Q: What does vdW-DF-C09 give for a neutral missing tantalum atom (v_Ta) in M'-YTaO₄ (24-atom supercell)?
A: The computed max. energy gap near EF is 2.985 eV and the computed electronic gap between occupied and empty levels is 0.043 eV.
In experiments on YTaO4 (P2/c), the optical gap is 5.1 eV (at an unstated temperature, from absorption and luminescence, on a powder).

Q: What does DFT (LDA) give for Li₂MnFeV₂O₈ (C2/m)?
A: The computed band-gap energy is 0.00 eV.

Task: estimate the DFT (r2SCAN) result for the (10-10) surface of HfZr2CN2 (P-3m1) (5.6 Å film) (remark: doubtful: it includes the strain energy of another functional's geometry).
Answer: surface formation energy 2.87 J m⁻²

Q: What does vdW-DF-C09 give for the (0001) surface of C40 NbSi2 (P6422) (6.6 Å film)?
A: The work function Φ is 4.03 eV.
Measurements on NbSi2 (P6222) find a work function of 4.19 eV (298 K).

Q: What does DFT-PBEsol give for the (001) surface of YNbO₄ (P2/c) (t_film = 5.3 Å)?
A: The electron affinity (EA) is 3.17 eV.

Task: estimate the DFT (LDA) result for V substituting for Zr (site 2 of 2) in Zr2GeSiO8 (I-4) (1 in 4).
Answer: a-axis lattice constant 4.723 Å, lattice constant c 10.27 Å, average of the 8 shortest interatomic distances from the doping site 2.089 Å and change in average atomic volume -3.216 %

Q: What does DFT-PBEsol give for Ba₂LaNbO₆ (C2/m)?
A: The a-axis lattice constant is 10.46 Å, the length of lattice vector b is 6.048 Å, the lattice constant c is 6.141 Å and the cell angle beta (conventional cell) is 125.1 degrees.

Task: estimate the PET-OMAD-S (machine-learned potential) result for a neutral tungsten antisite on the iridium site (W_Ir) in WRuIr₂O₈ (Cmmm) (pure-element reservoirs, 24-atom supercell).
Answer: E_form -3.12 eV

Q: What does DFT-PBE give for the (100) surface of GeSi₂ (C2/m) (H-capped slab of thickness 17.7 Å)?
A: The computed band-gap energy is 0.80 eV.

Task: estimate the DFT-PBEsol result for substitutional sulfur on the phosphorus site (S_P) (next to 6 Hf and 3 Ru) in HfRuP (P31m) (site fraction 1/9).
Answer: electronic DOS in a window of about ±0.4 eV centered on the Fermi energy 0.483 states/eV per atom

Task: estimate the DFT-PBEsol result for the (001) surface of CdSnO₃ (C2/m) (t_film = 21.1 Å).
Answer: electron affinity (EA) 6.13 eV

Q: What does PBE+D3 give for an atomically thin sheet of Bi₂Te₃ (R-3m) (thickness of 3 layers)?
A: The ionization energy is 5.09 eV.
Measurements on Bi2Te3 (R-3m) find an ionisation energy of 5.3 eV (photoemission threshold).

Q: What does DFT (LDA) give for MgGeTi2O6 (R3)?
A: The bulk elastic modulus is 165 GPa.

Task: estimate the DFT-PBE result for In5P4Sb (Cm).
Answer: a-axis lattice constant 7.447 Å, length of lattice vector b 4.299 Å and lattice constant c 17.82 Å

Q: What does SevenNet-l3i5 (machine-learned potential) give for ordered PdTe₀.₅Se₁.₅ (P2₁)?
A: The lowest q = 0 optical phonon frequency ν_opt (minus sign if imaginary) is 11.02 1/cm.

Task: estimate the DFT (r2SCAN) result for an atomically thin sheet of C (R-3m) (thickness of 5 layers).
Answer: work function Φ 4.35 eV
When C (graphene, P63/mmc) is measured, the work function is 4.39 eV (monolayer, threshold X-PEEM).

Task: estimate the DFT-PBE result for ordered Ge₁.₅Sn₁.₅N₄ (P-6).
Answer: electron effective mass m* 0.15 mₑ

Q: What does DFT-PBE give for a neutral In vacancy in corundum-type In2O3 (R-3c) (30-atom cell)?
A: The mean radial displacement of the defect's first coordination shell (positive outward) is 0.219 Å and the max. displacement of host atoms is 0.256 Å.

Task: estimate the DFT (r2SCAN) result for a neutral missing oxygen atom (v_O) (site 4 of 4) in ordered CdMo₀.₅W₀.₅O₄ (P2) (pure-element reservoirs, 24-atom supercell).
Answer: E_form 4.88 eV

Task: estimate the DFT-PBEsol result for a (111)-oriented slab of Au (around 7 angstroms thick, outermost gold swapped out for silver).
Answer: work function Φ 4.73 eV

Task: estimate the DFT (r2SCAN) result for the (11-20) surface of GaBSb2 (R3m) (6.0 Å film).
Answer: surface formation energy 0.50 J m⁻²

Q: What does PET-MAD-S 1.6 (machine-learned potential) give for the (010) surface of GaAlS₃ (Cm) (t_film = 5.4 Å)?
A: The surface formation energy is 0.29 J m⁻².

Task: estimate the hybrid DFT (HSE06) result for a neutral La-on-Bi antisite in a sheet of LaBiI6 (32-atom cell).
Answer: computed max. energy gap near EF 3.935 eV and computed electronic gap between occupied and empty levels 3.935 eV

Q: What does PBE0 give for substitutional nitrogen on the oxygen site (N_O) (site 5 of 6) in ordered Sn₀.₅Si₀.₅O₂ (P2) (with 8.33% nitrogen)?
A: The computed electronic gap between occupied and empty levels is 3.194 eV, the net spin magnetic moment per cell is 1 μ_B and the maximum spin magnetic moment on a single atom is 0.595 μ_B.